Calculated properties

| Compound | Space group | System | Theory | Result | measured |
|---|---|---|---|---|---|
| Ca4Ir2N4PtRh | Fmmm | - | PET-OMat-S (machine-learned potential) | bulk modulus 107 GPa | - |
| Nb4Al | Fmmm | -1.5% uniaxial strain along [001] | PET-OMAD-S (machine-learned potential) | cell volume per atom 17.1 Å³ per atom | - |
| Cu2CoCrO4 (copper cobalt chromium oxide) | P-3m1 | spins parallel | r2SCAN meta-GGA | highest spin magnetic moment among all atomic sites 2.425 Bohr magnetons | - |
| Ne | Im-3m | +3% biaxial strain in the (001) plane | HSE06+D3 | calculated lowest direct bandgap 14.68 eV; energy relative to the unstrained structure -0.178 meV per atom; half-trace of the in-plane stress tensor (compression negative) -0.032 GPa | unstrained Ne (solid, Fm-3m): band gap = 21.6 eV |
| tin telluride (SnTe) | Pnma | +1.6% biaxial strain in the (100) plane | rev-vdW-DF2 | cell volume per atom 33.0 Å³ per atom | unstrained SnTe (Fm-3m): volume = 31.11 Å³/atom (diffraction) |
| KNaPo | P4/nmm | - | vdW-DF-cx | cell volume per atom 37.4 Å³ per atom | - |
| SrY3Mg4 | P4/mmm | on the lattice of SrCa3Mg4 | DFT (PBEsol) | bulk modulus 25 GPa | - |
| Mo-Ir-Ni compound Mo5Ir3Ni2 | Cm | at 10 GPa | DFT (PBEsol) | calculated Eg 0.00 eV | - |